DFT results

We ran PBE on Ga2AlPAs2 (No. 44) ((001) plane strained biaxially by +1%, remaining dimensions unchanged) (remark: without LO-TO splitting) and found that its ω_max(Γ) is 392 cm⁻¹.

When TaAgCo2 (No. 123) is calculated with PBEsol (remark: without LO-TO splitting), the ω_max(Γ) is 264 cm⁻¹.

When HfTi3MoN5 (No. 160) is calculated with SevenNet-l3i5 (machine-learned potential) (remark: without LO-TO splitting), the ω_max(Γ) is 576 cm⁻¹.

We ran MACE-MPA-0+D3(BJ) (machine-learned potential) on Na2MgSn (No. 194) (remark: without LO-TO splitting) and found that its ω_max(Γ) is 233 cm⁻¹.

When LuGaO3 (No. 12) is calculated with SevenNet-l3i5 (machine-learned potential) (remark: without LO-TO splitting), the ω_max(Γ) is 688 cm⁻¹.

When Sb2S2Te (No. 139) is calculated with PBEsol (remark: without LO-TO splitting), the ω_max(Γ) is 291 cm⁻¹.

When HfZr2N3 (P-3m1) is calculated with PET-OMAD-S (machine-learned potential) (remark: without LO-TO splitting), the ω_max(Γ) is 551 cm⁻¹.

We ran r2SCAN on rock-salt yttrium arsenide (remark: without LO-TO splitting) and found that its ω_max(Γ) is 177 cm⁻¹.

When LiPbH3 (No. 221) is calculated with PET-MAD-S 1.6 (machine-learned potential) (remark: without LO-TO splitting), the ω_max(Γ) is 1130 cm⁻¹.

When hcp silver (No. 194) is calculated with RPBE (remark: without LO-TO splitting), the ω_max(Γ) is 139 cm⁻¹.

We ran MACE-MPA-0 (machine-learned potential) on V3CrO8 (Cmmm) (remark: without LO-TO splitting) and found that its ω_max(Γ) is 617 cm⁻¹.

We ran LDA on tellurium-I (at a pressure of 3 GPa) (remark: without LO-TO splitting) and found that its ω_max(Γ) is 127 cm⁻¹. In experiments on Te (P3221) at ambient pressure, the highest zone-centre phonon is 141 cm⁻¹ (Raman at room temperature).